Calculated properties

[r2SCAN+rVV10] Bi3GaSe6 (space group R-3m): volume per atom = 26 Å³/atom
[r2SCAN+U] TlCoF5 (space group C2/c): volume per atom = 14 Å³/atom
[HSE] MgBe3TiB3P3O18 (space group P-6c2): volume per atom = 11 Å³/atom
[r2SCAN+rVV10] AsF (space group P21): volume per atom = 19 Å³/atom
[r²SCAN] Ru3WO8 (space group Immm): volume per atom = 11 Å³/atom
[r²SCAN] LaPdGe (space group Pnma): volume per atom = 22 Å³/atom
[r²SCAN] Fe3B4 (space group Immm): volume per atom = 8 Å³/atom
[r²SCAN] Na4WSe4S (space group P3): volume per atom = 27 Å³/atom
[r2SCAN+U] Y2Ni2O5 (space group P21/c): volume per atom = 12 Å³/atom
[r2SCAN+rVV10] BiCrBPTe6 (space group Pca21): volume per atom = 26 Å³/atom
[r²SCAN] Sc5MgSi (space group P2/m): volume per atom = 23 Å³/atom
[r²SCAN] WCuSi (space group P2/c): volume per atom = 13 Å³/atom
[r²SCAN] ZrFeSn2 (space group Cmmm): volume per atom = 20 Å³/atom
[r2SCAN+rVV10] Zn4Sn5Sb6Te (space group F-43m): volume per atom = 31 Å³/atom
[r²SCAN] HfSnF8 (space group Cmmm): volume per atom = 13 Å³/atom
[r²SCAN] Ta3O4N (space group C2/m): volume per atom = 12 Å³/atom
[r2SCAN+rVV10] ZnSn2SiO5 (space group P21): volume per atom = 15 Å³/atom
[r²SCAN] BiVO4 (space group P21/m): volume per atom = 13 Å³/atom [lab value: BiVO4 (Pbcn): volume = 13.44 Å³/atom (diffraction)]
[r²SCAN] MnTi2F9 (space group P-3m1): volume per atom = 15 Å³/atom
[r²SCAN] Sr2Y2Al3TaO12 (space group P1): volume per atom = 11 Å³/atom
[r2SCAN+rVV10] MgNb2RuSe6 (space group C2/m): volume per atom = 21 Å³/atom
[HSE] Ca4Mg3CdAs4I4 (space group P-3m1): volume per atom = 31 Å³/atom
[r²SCAN] ZnMoO4 (space group I-4): volume per atom = 24 Å³/atom [lab value: ZnMoO4 (P-1): volume = 14.27 Å³/atom (diffraction)]
[r2SCAN+rVV10] CsMnAs (space group P4/nmm): volume per atom = 28 Å³/atom